Simulation summary

Task: estimate the DFT-PBE result for ScPb₂NbO₆ (Amm2, No. 38).
Answer: cell volume per atom 14.3 Å^3/atom

Task: estimate the PBE+U result for Mn₂CoWO₆ (R3, No. 146).
Answer: cell volume per atom 11.7 Å^3/atom

Task: estimate the revPBE+D3(BJ) result for NaInSe₂ (R3̄m, No. 166).
Answer: cell volume per atom 23.6 Å^3/atom
In the lab, it shows a volume of 23.79 Å³/atom (diffraction).

Task: estimate the SevenNet-0 (machine-learned potential) result for CaMgMnO₄ (Fmm2, No. 42).
Answer: cell volume per atom 11.4 Å^3/atom

Task: estimate the SevenNet-l3i5 (machine-learned potential) result for Cs₂Pb₂F₃Br₃ (Pmm2, No. 25).
Answer: cell volume per atom 34.4 Å^3/atom

Task: estimate the DFT-PBE result for MgZn3O4 (Pmm2) (-0.75% biaxial strain in the (001) plane).
Answer: cell volume per atom 12.3 Å^3/atom

Q: What does PET-OMat-S (machine-learned potential) give for In₂ScAl₂N₅ (R3m, No. 160)?
A: The cell volume per atom is 13.6 Å^3/atom.

Q: What does rigid-ion Morse (force field) give for Sn3SiO8 (P2)?
A: The cell volume per atom is 10.9 Å^3/atom.

Q: What does MACE-MPA-0 (machine-learned potential) give for Pb₂TiSnO₆ (Pmm2, No. 25) (at 6 GPa)?
A: The cell volume per atom is 13.0 Å^3/atom.

Q: What does r2SCAN+D3(BJ) give for As₄SeO (Pc, No. 7)?
A: The cell volume per atom is 20.3 Å^3/atom.

Task: estimate the DFT (LDA) result for wurtzite AlAs (P63mc).
Answer: cell volume per atom 22.5 Å^3/atom
As measured, AlAs (F-43m) has a volume of 22.67 Å³/atom (diffraction).

Q: What does DFT-PBEsol give for PbSi₅C₆ (P3m1, No. 156)?
A: The cell volume per atom is 11.5 Å^3/atom.

Task: estimate the PBE+D3(BJ) result for NbMo₃Se₈ (Pmm2, No. 25) (+3% uniaxial strain along [001]).
Answer: cell volume per atom 20.3 Å^3/atom

Task: estimate the EAM (force field) result for FeCo3 (Pm-3m).
Answer: cell volume per atom 11.3 Å^3/atom

Task: estimate the PET-OMat-S (machine-learned potential) result for Al₂PdAu (Fm3̄m, No. 225).
Answer: cell volume per atom 15.4 Å^3/atom

Task: estimate the SevenNet-l3i5 (machine-learned potential) result for Ba₂YCu₃O₈ (P4/mmm, No. 123).
Answer: cell volume per atom 12.8 Å^3/atom

Q: What does PBE+D3(BJ) give for TaPtS₄ (P2/m, No. 10)?
A: The cell volume per atom is 19.1 Å^3/atom.

Q: What does MACE-MPA-0 (machine-learned potential) give for manganese disulphide (Fd3̄m, No. 227) (+0.75% uniaxial strain along [111])?
A: The cell volume per atom is 18.8 Å^3/atom.
As measured, unstrained MnS2 (Pa-3) has a volume of 18.76 Å³/atom (diffraction).

Q: What does DFT (LDA) give for ordered In₀.₅Al₀.₅N (P3m1, No. 156)?
A: The cell volume per atom is 12.6 Å^3/atom.

Task: estimate the rigid-ion Morse (force field) result for Al₂GeSiO₇ (Cm, No. 8) (-0.75% biaxial strain in the (001) plane).
Answer: cell volume per atom 10.2 Å^3/atom

Q: What does SevenNet-0 (machine-learned potential) give for Mg₂SO (P4/mmm, No. 123)?
A: The cell volume per atom is 14.2 Å^3/atom.

Task: estimate the MACE-MPA-0 (machine-learned potential) result for YAu2Si2 (I4/mmm).
Answer: cell volume per atom 18.8 Å^3/atom

Task: estimate the SevenNet-0 (machine-learned potential) result for LaBiAl₂O₆ (P4/mmm, No. 123).
Answer: cell volume per atom 10.9 Å^3/atom

Q: What does DFT-PBE give for chromium(III) phosphide (P6₃/mmc, No. 194) (remark: doubtful)?
A: The cell volume per atom is 17.5 Å^3/atom.
Experiment gives CrP (Pnma) a volume of 12.47 Å³/atom (diffraction).